{"compound": "HfNb4C2N3", "space_group": "R3m, #160", "method": "PBEsol", "ΔEf [eV atom⁻¹]": -1.1}
{"compound": "MoFePt2", "space_group": "Pmmm, #47", "method": "PBEsol", "total magnetic moment per atom [μB per atom]": 0.0}
{"compound": "AgAl3", "space_group": "Cmmm, #65", "method": "r2SCAN+rVV10", "DOS within ~0.2 eV of EF [states/eV per atom]": 0.335}
{"compound": "HfTaNb2C4", "space_group": "C2/m", "system": "-3% biaxial strain in the (001) plane, other dimensions held", "method": "PBEsol", "DOS within ~0.2 eV of EF [states/eV per atom]": 0.304, "ΔE vs. the undeformed cell [meV atom⁻¹]": 55.98, "mean in-plane stress σ∥ (positive = tensile) [GPa]": -27.64}
{"compound": "Al3P2As", "space_group": "Imm2, #44", "method": "MACE-MPA-0 (machine-learned potential)", "ΘD (elastic) [K]": 465.0}
{"compound": "AgAlSb4O12", "space_group": "P2/m, #10", "system": "+2.25% shear strain between [100] and [010]", "method": "PBEsol", "nearest-neighbor distance averaged over all atoms [Å]": 1.999, "minimum distance from Ag to its nearest neighbors [Å]": 2.275, "maximum first-shell bond length around silver [Å]": 2.342}
{"compound": "PtZnAl4", "space_group": "I422, #97", "system": "-0.8% uniaxial strain along [001]", "method": "LDA", "DOS within ~0.2 eV of EF [states/eV per atom]": 0.346, "ΔE vs. the undeformed cell [meV atom⁻¹]": 0.559, "tension-positive uniaxial stress [GPa]": -1.504}
{"compound": "Ba3HfSn2O9", "space_group": "P4/mmm, #123", "method": "MACE-MPA-0 (machine-learned potential)", "remark": "without LO-TO splitting", "top zone-centre optical mode [cm⁻¹]": 667}
{"compound": "hexagonal CdS", "method": "PBE", "effective mass of electrons [m_0]": 0.12, "experimental value": "electron mass = 0.2 m_e (300 K)"}
{"compound": "Ca2TiPtO6", "space_group": "C2/m, #12", "system": "-1% biaxial strain in the (010) plane", "method": "PBEsol", "atomic volume [Å³/atom]": 11}
{"compound": "KLaMg2O4", "space_group": "P4/mmm, #123", "system": "+3% biaxial strain in the (001) plane", "method": "HSE06@PBE", "calculated Eg^dir [eV]": 2.728}
{"compound": "NaS", "space_group": "Pm-3m, #221", "method": "WC", "atomic volume [Å³/atom]": 19, "experimental value": "NaS (R-3m): volume = 26.23 Å³/atom (diffraction)"}
{"compound": "Li2AgF3", "space_group": "C2/m, #12", "method": "PBE", "min. NN distance for Ag [Å]": 2.445}
{"compound": "KNaFeF4", "space_group": "Amm2, #38", "method": "PBEsol", "atomic volume [Å³/atom]": 15}
{"compound": "ordered W0.5Mo0.5S2", "space_group": "P-6m2, #187", "method": "rev-vdW-DF2", "atomic volume [Å³/atom]": 18}
{"compound": "Y3ScAl2N6", "space_group": "Pmmm", "method": "LDA", "remark": "doubtful: it includes the strain energy of another functional's geometry", "ΔEf [eV atom⁻¹]": -1.7}
{"compound": "V2O3", "space_group": "R-3m, #166", "method": "PBE", "atomic volume [Å³/atom]": 19, "experimental value": "V2O3 (R-3c): volume = 9.86 Å³/atom (diffraction)"}
{"compound": "La2PbS4", "space_group": "I-42d", "system": "+3% uniaxial strain along [110]", "method": "PBE", "atomic volume [Å³/atom]": 25}
{"compound": "Hf2VTiO8", "space_group": "P-4m2, #115", "method": "PBE", "calculated energy band gap [eV]": 0.0}
{"compound": "RbLaCuO3", "space_group": "Imm2, #44", "system": "at 2 GPa", "method": "PBE", "atomic volume [Å³/atom]": 16}
{"compound": "InGa2As2Sb", "space_group": "I-4m2, #119", "system": "+3.6% shear strain between [110] and [001]", "method": "PBEsol", "remark": "without LO-TO splitting", "top zone-centre optical mode [cm⁻¹]": 238}
{"compound": "TaNbSeSTe2", "space_group": "P3m1, #156", "system": "at 2 GPa", "method": "LDA", "DOS within ~0.4 eV of EF [states/eV per atom]": 0.756}
{"compound": "RhCo", "space_group": "R-3m", "system": "-2% biaxial strain in the (11-20) plane", "method": "MACE-MPA-0 (machine-learned potential)", "atomic volume [Å³/atom]": 13}
{"compound": "TaSiC2", "space_group": "P3m1, #156", "method": "PBEsol", "atomic volume [Å³/atom]": 12}
{"compound": "WMoS2Te2", "space_group": "P-6m2, #187", "system": "at 6 GPa", "method": "HSE06", "remark": "doubtful: the step to a band edge, which was taken from another method's bands, may not hold here", "calculated Eg^dir [eV]": 0.854}
{"compound": "InGaAl2N4", "space_group": "P-4m2", "method": "PET-OMat-S (machine-learned potential)", "remark": "without LO-TO splitting", "top zone-centre optical mode [cm⁻¹]": 745}
{"compound": "AlTaO4", "space_group": "P-4m2", "system": "at 8 GPa", "method": "r2SCAN", "remark": "doubtful", "harmonic mean of the directional hole effective masses [m_0]": 1.054}
{"compound": "CPb3", "space_group": "P-4m2, #115", "system": "+1% biaxial strain in the (001) plane", "method": "PET-MAD-S 1.6 (machine-learned potential)", "ΔE vs. the undeformed cell [meV atom⁻¹]": 0.994, "mean in-plane stress σ∥ (positive = tensile) [GPa]": 0.580}
{"compound": "BaPd5", "space_group": "P6/mmm, #191", "system": "+4.5% shear strain between [11-20] and [1-100]", "method": "LDA", "DOS within ~0.2 eV of EF [states/eV per atom]": 0.887, "ΔE vs. the undeformed cell [meV atom⁻¹]": 4.654, "shearing stress (τ) [GPa]": 1.859}
{"compound": "γ-Si3N4", "space_group": "Fd-3m", "system": "-1.6% biaxial strain in the (110) plane", "method": "r2SCAN", "remark": "doubtful", "harmonic mean of the directional hole effective masses [m_0]": 0.673}
{"compound": "LiAg2Cl6", "space_group": "P321, #150", "method": "SevenNet-0 (machine-learned potential)", "remark": "without LO-TO splitting", "top zone-centre optical mode [cm⁻¹]": 328}
{"compound": "ZnTiCS", "space_group": "R3m, #160", "method": "SevenNet-l3i5 (machine-learned potential)", "second-order elastic constant C44 [GPa]": 11.41}